How well do first-principles methods describe Np (Pnma)?

Longitudinal speed of sound. Experiment gives 3.34 km/s (polycrystal, 298 K, Ultrasonic pulse overlap). Calculations give 3.73 km/s with r2SCAN, 3.404 km/s with CHGNet 0.3.0 (machine-learned potential) and 4.059 km/s with PBEsol.

Band gap. Experiment gives 0 eV (a metal, no gap). Calculations give 0.00 eV with PBEsol, 0.00 eV with LDA (VWN), 0.00 eV with HSE06, 0.00 eV with r2SCAN+SOC, 0.00 eV with LDA+SOC, 0.00 eV with BEEF-vdW, 0.00 eV with OFR2, 0.00 eV with r2SCAN, 0.00 eV with MVS and 0.00 eV with PBEsol+SOC.

Bulk modulus. In the lab it is 118 GPa (α, 298 K, high-pressure X-ray diffraction) and 117 GPa (polycrystal, 298 K, ultrasonic pulse overlap). Calculations give 157 GPa with r2SCAN, 199.4 GPa with PBEsol and 202.9 GPa with CHGNet 0.3.0 (machine-learned potential).

Transverse speed of sound. Experiment gives 2 km/s (polycrystal, 298 K, Ultrasonic pulse overlap). Calculations give 2.38 km/s with PBEsol, 2.24 km/s with r2SCAN and 1.247 km/s with CHGNet 0.3.0 (machine-learned potential).

Density. Measurements give 20.25 g/cm³ (orthorhombic), 20.45 g/cm³ (α, 293 K, X-ray) and 20.4 g/cm³ (298 K). Calculations give 21.66 g/cm³ with r2SCAN and 22.33 g/cm³ with PBEsol.

Resistivity at 300 K. Experiment gives 122 μΩ cm (orthorhombic, 298 K). Calculations give 98 μΩ cm with PBEsol + spin-orbit coupling and 81 μΩ cm with r2SCAN.

Volume. In the lab it is 19.22 Å³/atom (diffraction). Calculations give 18.17 Å³/atom with r2SCAN, 18.17 Å³/atom with HSE06, 17.5 Å³/atom with LDA+SOC, 18.46 Å³/atom with PET-OMat-S (machine-learned potential), 18.45 Å³/atom with CHGNet 0.3.0 (machine-learned potential), 18.6 Å³/atom with BEEF-vdW and 17.63 Å³/atom with PBEsol.

Poisson's ratio. In the lab it is 0.22 (polycrystal, 298 K, From ultrasonic longitudinal and shear speeds). Calculations give 0.218 with r2SCAN, 0.238 with PBEsol and 0.422 with CHGNet 0.3.0 (machine-learned potential).

Cohesive energy. In the lab it is 465 kJ/mol, or 4.82 eV per atom (0 K) and 105 kcal/mol, or 4.55 eV per atom (heat of atomization at 298 K). Calculations give 4.36 eV/atom with r2SCAN.

Shear modulus. In the lab it is 82.8 GPa (polycrystal, 298 K, ultrasonic pulse overlap) and 82 GPa (polycrystal, 298 K, From ultrasonic shear speed). Calculations give 108 GPa with r2SCAN, 33.18 GPa with CHGNet 0.3.0 (machine-learned potential) and 126.4 GPa with PBEsol.